Simulation summary

compound, symmetry, system, experimental value, theory, remark, result
TaMoCSi, R3m, -0.8% biaxial strain in the (0001) plane, -, r²SCAN, -, lattice constant a 3.081 Å; lattice constant c 19.66 Å; density 9.771 g/cm³; mean distance to the nearest neighbour 2.273 Å; shortest distance from Mo to its first shell of neighbours 2.101 Å; longest distance from Mo to its first shell of neighbours 2.101 Å
tungsten, -, (001)-plane biaxial strain: +2%, -, PBE, doubtful, energy relative to the unstrained cell 20.56 meV/atom
MgZn4S4Se, R3m, -, -, PET-MAD-S 1.6 (machine-learned potential), -, formation energy -1.11 eV per atom
Mn3Fe3SnGe, P-6m2, at p = 5 GPa, -, CHGNet 0.3.0 (machine-learned potential), -, volume 12.2 Å³ per atom
ZrTe2, Pa-3, -, "ZrTe2 (P-3m1): formation enthalpy = -294.1 kJ/mol (powder, 298.15 K, fluorine combustion calorimetry)", r²SCAN, doubtful: it includes the strain energy of another functional's geometry, formation energy -0.76 eV per atom
CuAu-ordered GaP0.5As0.5, -, -, -, PET-OMAD-S (machine-learned potential), -, formation energy -0.35 eV per atom
TiMo, Pm-3m, -, -, LDA, doubtful: it includes the strain energy of another functional's geometry, energy relative to the Pmm2 structure 37.97 meV/atom
ordered K1.5Li1.5P0.5As0.5, R3m, -, -, PBE, doubtful: it includes the strain energy of another functional's geometry, formation energy -0.48 eV per atom